DFT results

compound & symmetry & method & mean atomic volume [Å³ per atom] & expt. \\
\hline
CsMo3S3 & P6_3/m & r2SCAN & 24 & - \\
BaAg2Se2 & P-3m1 & r2SCAN+rVV10 & 26 & - \\
chalcopyrite AgInS2 & I-42d & HSE06 & 25 & volume 24.16 Å³/atom (diffraction) \\
Ho2V2O7 & Fd-3m & r2SCAN & 11 & - \\